Within PET-OMat-S (machine-learned potential), CoPtNi₆Si₈ [Pm] (under an applied pressure of 2.5 GPa) is found to have a volume of 12 Å³ per atom.
Li₃Ni₄NbO₈ [C2/m] (magnetic moments reversed on every other (110) plane) was studied in DFT-PBE, where its volume equals 9 Å³ per atom.
Within DFT (r2SCAN), beta-gallium nitride (biaxial ε∥ = +3%, (110) plane) is found to have a volume of 12 Å³ per atom. When unstrained GaN (P63mc) is measured, the volume is 11.52 Å³/atom (diffraction).
Within PET-OMat-S (machine-learned potential), ordered Mg₀.₅Zn₂.₅Sb₂ [P4̄2m] is found to have a volume of 27 Å³ per atom.
ordered Sn₀.₂₅Si₀.₇₅ [P3m1] ([11̄00] axis strained uniaxially by +1.2%) was studied in DFT (LDA), where its volume equals 23 Å³ per atom.
PtO [P42/mmc] was studied in AM05, where its volume equals 13 Å³ per atom. In experiments on it, the volume is 12.34 Å³/atom (diffraction).
6R-tantalum diselenide [R3m] (initialized in form 2 of R3m) was studied in PBE+D3(BJ), where its volume equals 21 Å³ per atom. In the lab, TaSe2 (P63/mmc) shows a volume of 21.67 Å³/atom (diffraction).
MgIrAs₂ [R3m] was studied in PET-OMAD-S (machine-learned potential), where its volume equals 23 Å³ per atom.